Within GGA-PBEsol, Al₂Co₂GeSi (space group Imma, orthorhombic) is found to have a volume of 13 Å³/atom.
Within r²SCAN, Hf₆Ir₂Mn₃Ni (space group Immm, orthorhombic) is found to have a theoretical band gap of 0.0 eV.
Within GGA-PBEsol, MoTa₈W₃ (space group Immm, orthorhombic) is found to have a density of states within about 0.4 eV of the Fermi level of 0.941 states/eV per atom.
Within r²SCAN, AgInGeS4 (space group I-4) is found to have an elastic constant C44 of 20.91 GPa, a Poisson's ratio (Hill average) of 0.321, a longitudinal speed of sound in a polycrystal of 3.617 km/s, a transverse speed of sound in a polycrystal of 1.858 km/s and an elastic Debye temperature of 212.4 K.
Al₄InN₅ (space group R3̄m, rhombohedral) ((0001) in-plane biaxial strain of +0.8%) was studied in r²SCAN, where its energy relative to the unstrained cell equals 2.470 meV/atom and its mean in-plane stress, positive in tension equals 5.186 GPa.
Within evGW0@PBEsol, AgLiMgSe₃SiTe (space group P1, triclinic) is found to have a theoretical band gap of 2.5 eV.
Experimentally, F4Si (I-43m) at ambient pressure has a volume of 15.83 Å³/atom (diffraction). Within LDA, F₄Si (space group I4̄3m, cubic) (at 8 GPa) is found to have a volume of 11 Å³/atom.
Within GGA-PBEsol, Ti3Co2Ir3 (space group P-62m) is found to have an elastic constant C44 of 71.73 GPa, a Poisson's ratio (Hill average) of 0.344, a longitudinal speed of sound in a polycrystal of 5.303 km/s, a transverse speed of sound in a polycrystal of 2.587 km/s and an elastic Debye temperature of 363.9 K.
Within PET-OMAD-S (machine-learned potential), AlAs₄Ga₆P₃ (space group R3m, rhombohedral) is found to have a shear modulus (Hill average) of 39.70 GPa, a Young's modulus (Hill average) of 100.2 GPa, an elastic constant C11 of 131.4 GPa, an elastic constant C12 of 44.11 GPa, an elastic constant C13 of 34.99 GPa and an elastic constant C33 of 140.8 GPa.
Within r2SCAN+SOC, Mo₅Ta (space group Cmmm, orthorhombic) (ε_biax = +2% in the (001) plane, all other strains zero) is found to have a density of states within about 0.2 eV of the Fermi level of 0.488 states/eV per atom, an energy relative to the unstrained cell of 22.68 meV/atom and a mean in-plane stress, positive in tension of 10.76 GPa.
Within TASK, CdHgMn2Te4 (space group P3m1) (on the lattice of CdHgZn2Te4) is found to have a net moment of 1.2 μB/atom.
Within GGA-PBEsol, SSeZn₂ (space group P3m1, trigonal) (uniaxial strain ε = +0.75% along [0001]) is found to have a volume of 21 Å³/atom.
In experiments on AgGaS2 (I-42d), the highest zone-centre phonon is 368.3 cm⁻¹ (E(TO) mode). Within GGA-PBEsol, AgGaS₂ (space group R3̄m, rhombohedral) (remark: without LO-TO splitting) is found to have a top optical phonon of 402 cm-1.
Within r²SCAN, Al₃GaIn₂P₆ (space group P1, triclinic) is found to have a density of 3.552 g/cm³, a mean distance to the nearest neighbour of 2.393 Å, a lattice constant a of 6.855 Å, a lattice constant b of 6.865 Å, a lattice constant c of 6.875 Å and a mean distance from Al to its 4 nearest neighbours of 2.376 Å.
Al₄AsInSb₄ (space group R3m, rhombohedral) (uniaxial strain ε = -1.5% along [112̄0]) was studied in HSE, where its theoretical smallest direct gap equals 0.467 eV.
As₂Be₂Ca (space group P3̄m1, trigonal) was studied in LDA, where its volume equals 17 Å³/atom.